According to r2SCAN meta-GGA, LaTiO3 in P-1 has a lattice constant a of 3.882 Å, a lattice constant b of 5.900 Å and a lattice constant c of 6.874 Å.
At the r2SCAN meta-GGA level, Mn substituting for Pt (site 1 of 2) in Pt2Al in Pnma (1 in 16) shows a lattice constant a of 5.406 Å, a lattice constant b of 4.089 Å, a lattice constant c of 7.932 Å, a mean distance from the doped site to its 13 nearest neighbours of 2.799 Å and a change in volume per atom of 0.167 %.
According to HSE06 hybrid DFT, the point defect N_S (site 3 of 5) in Rb4In2S5 in P-1 (10% N doping) has a lattice constant a of 7.617 Å, a lattice constant b of 9.460 Å, a lattice constant c of 10.82 Å, a mean distance from the doped site to its 2 nearest neighbours of 2.175 Å and a change in volume per atom of -2.199 %.
At the r2SCAN meta-GGA level, Rb2LiCdF6 in Fm-3m shows a lattice constant a of 8.396 Å.
According to r2SCAN meta-GGA, Mg5Y3 in Cmmm has a lattice constant a of 7.706 Å, a lattice constant b of 10.57 Å and a lattice constant c of 5.205 Å.
According to r2SCAN meta-GGA, Hf6Sn2Ge in P-62m has a lattice constant a of 7.591 Å, a lattice constant c of 3.810 Å, a density of 12.06 g/cm³, a mean distance to the nearest neighbour of 2.834 Å and a shortest distance between two atoms of 2.676 Å.
At the GGA-PBEsol level, Li2ZnSi in F-43m shows a lattice constant a of 5.976 Å, a density of 3.340 g/cm³, a mean distance to the nearest neighbour of 2.588 Å and a shortest distance between two atoms of 2.588 Å.
According to r2SCAN meta-GGA, Cu2ZnGeS2Te2 in Fmm2 has a lattice constant a of 7.925 Å, a lattice constant b of 8.092 Å and a lattice constant c of 11.30 Å.
At the r2SCAN meta-GGA level, the point defect Mn_Ni in Cu3Au-type Ni3In (4.17% Mn doping) shows a lattice constant a of 3.710 Å, a mean distance from the doped site to its 12 nearest neighbours of 2.641 Å and a change in volume per atom of 0.918 %.
At the r2SCAN meta-GGA level, the point defect Ga_Si in LiNi2Si in Fm-3m (1 in every 8 substituted) shows a lattice constant a of 5.503 Å, a mean distance from the doped site to its 8 nearest neighbours of 2.447 Å and a change in volume per atom of 1.004 %.
At the r2SCAN meta-GGA level, BaCuAs in P63/mmc shows a lattice constant a of 4.337 Å and a lattice constant c of 9.248 Å. As measured, it has a = 4.372 Å (X-ray diffraction).
According to r2SCAN meta-GGA, TiSi5C6 in R3 has a lattice constant a of 5.440 Å and a lattice constant c of 15.14 Å.
At the r2SCAN meta-GGA level, the point defect Ag_Zn in ordered Hg0.8Zn0.2Se in I-4m2 (1 in every 5 substituted) shows a lattice constant a of 4.301 Å, a lattice constant c of 30.49 Å, a mean distance from the doped site to its 4 nearest neighbours of 2.638 Å and a change in volume per atom of 0.459 %.
At the HSE06 hybrid DFT level, CuAlSTe in Cc shows a lattice constant a of 8.060 Å, a lattice constant b of 8.061 Å, a lattice constant c of 6.823 Å, a density of 4.563 g/cm³, a mean distance to the nearest neighbour of 2.379 Å and a β of the conventional cell of 124.8 °.
At the r2SCAN meta-GGA level, niobium-site vanadium in Nb4Mo5 in I4/mmm (1 in every 12 substituted) shows a lattice constant a of 9.624 Å, a lattice constant c of 3.189 Å, a mean distance from the doped site to its 14 nearest neighbours of 2.949 Å and a change in volume per atom of -0.987 %.
At the GGA-PBEsol level, a (010) film of Zr2ZnAl (around 8 Å in thickness, indices relative to the ordered structure's axes) shows a lattice constant a of 4.150 Å, a lattice constant b of 10.86 Å, a mean distance to the nearest neighbour of 2.670 Å and a height between the outermost atoms of 6.415 Å.